Computed values

Experimentally, ZnS0.2Se0.8 (P63mc) has a band gap of 2.84 eV (nanostructure, UV-vis absorption edge). Within DFT (PBEsol), S1 Se4 Zn5(100) (I-4m2, no. 119) (7.9 Å thick) is found to have a computed smallest valence-to-conduction band gap at the same k-point of 1.952 eV.
Within DFT (LDA), a neutral vacant As site in strontium magnesium arsenide (SrMg2As2) (P-3m1, no. 164) (-3% biaxial strain in the (0001) plane of the ordered structure, 30-atom supercell) (remark: doubtful) is found to have a total magnetic moment per cell of 0.000 μB and a largest on-site spin moment of 0.000 μB.
A neutral vacant Zr site in zirconium titanium nitride (ZrTi2N3) (P-3m1, no. 164) (24-atom supercell, referenced to the pure elements) was studied in DFT (PBE) (remark: doubtful: it includes the strain energy of another functional's geometry), where its defect formation energy equals 2.4 eV.
Cd3 S1 Se1 Te1 (Imm2, no. 44) was studied in DFT (PBEsol) (remark: doubtful: it includes the strain energy of another functional's geometry), where its formation energy from the elements equals -0.5 eV atom⁻¹.